With MS-PBEl, we obtain for SrCaPd2Zn (space group Imm2) an E_f of -0.59 eV/atom.
Calculations on silver indium gallium oxide (Ag₄In₃GaO₈) (space group P3̄m1) with PBE0-1/3 yield a computed smallest valence-to-conduction band gap at the same k-point of 4.063 eV.
With HSE06, we obtain for strontium cadmium bismuth fluoride (SrCdBiF) (space group P4/nmm) (uniaxially strained by +1% along [110]) a cell volume per atom of 24.9 Å^3/atom.
With PET-OMat-S (machine-learned potential), we obtain for LiIn₃As₂Te₂ (space group P4̄m2) a lowest q = 0 optical phonon frequency ν_opt (minus sign if imaginary) of 37.32 1/cm.
Calculations on CaLi₂ intermetallic (space group Fd3̄m) (in the unit cell of CaAl₂) with r²SCAN+SOC yield an average DOS within approximately ±0.2 eV of the Fermi level of 0.739 states/eV per atom.
With HSE06, we obtain for cinnabar-type CdTe (+1% [11̄00] uniaxial strain, lateral dimensions fixed) a lowest q = 0 optical phonon frequency ν_opt (minus sign if imaginary) of 24.05 1/cm.
Calculations on Ga₅Al₂P₃Sb₄ (space group R3m) (under biaxial strain of -1.5% in the (0001) plane) with GGA-PBEsol yield a cell volume per atom of 24.3 Å^3/atom.
Calculations on 4H hexagonal Ag (uniaxially strained by -1.2% along [112̄0]) with GFN1-xTB (tight binding) (remark: without LO-TO splitting) yield a highest optical phonon frequency at Γ of 163 1/cm.
With r²SCAN, we obtain for BaMgCu₂ intermetallic (space group R3̄m) a cell volume per atom of 24.8 Å^3/atom.
Calculations on NiSiO₃ (space group R3̄) (in the unit cell of NiGeO₃) with HSE06 yield a maximum local spin moment of 1.762 μB.
With r²SCAN+D3(BJ), we obtain for Sn3Se4Te2 (space group P3m1) (at 1 GPa) an average DOS within approximately ±0.2 eV of the Fermi level of 0.155 states/eV per atom.
Calculations on RhPt2Cd (space group C2/m) with WC yield an average DOS within approximately ±0.4 eV of the Fermi level of 0.845 states/eV per atom.
Calculations on calcium gallium phosphide (CaGaP) (space group P4/nmm) with r²SCAN yield an average DOS within approximately ±0.2 eV of the Fermi level of 0.198 states/eV per atom.
With rVV10+U, we obtain for ordered GdP₀.₇₅Sb₀.₂₅ (space group Cmmm) a computed band gap of 0.00 eV.
With r²SCAN, we obtain for Ti₆HfAl intermetallic (space group P6̄m2) (under biaxial strain of -0.5% in the (0001) plane) a computed band gap of 0.00 eV.
Calculations on 3R-AgAlO₂ (external pressure of 6 GPa) with r²SCAN (remark: without LO-TO splitting) yield a highest optical phonon frequency at Γ of 741 1/cm. Experiment gives AgAlO2 (3-layer polytype, R-3m) at ambient pressure a highest zone-centre phonon of 711 cm⁻¹ (powder, Raman).
With PET-OMat-S (machine-learned potential), we obtain for BAs (space group P6₃/mmc) a cell volume per atom of 12.7 Å^3/atom. When BAs (F-43m) is measured, the volume is 13.63 Å³/atom (diffraction).
Calculations on hafnium zirconium tantalum silicide (Hf₂ZrTaSi₂) (space group Fmm2) with HSE06 yield an average DOS within approximately ±0.2 eV of the Fermi level of 0.341 states/eV per atom.
Calculations on Ba2SeH2 (space group I4/mmm) with HSE06 yield a cell volume per atom of 24.2 Å^3/atom.
With SOGGA, we obtain for zirconium nitride (Zr₂N) (space group R3̄m) a cell volume per atom of 15.8 Å^3/atom.
With HSE06, we obtain for cesium rubidium vanadium nitride (CsRbV₂N₄) (space group F4̄3m) a computed band gap of 1.27 eV.
With SevenNet-l3i5 (machine-learned potential), we obtain for yttrium vanadium selenide (YVSe₄) (space group I4₁/a) a cell volume per atom of 24.7 Å^3/atom.
Calculations on K₂NaPO₄ (space group I4̄) with GGA-PBEsol yield a cell volume per atom of 15.5 Å^3/atom.
Calculations on ordered Mg₀.₂₅Zn₀.₇₅O (space group Cmmm) (uniaxially strained by -3.6% along [100]) with RS-DDH yield a computed band gap of 3.52 eV. Experiment gives Mg0.25Zn0.75O (alloy, P63mc) a band gap of 3.83 eV (film, optical absorption).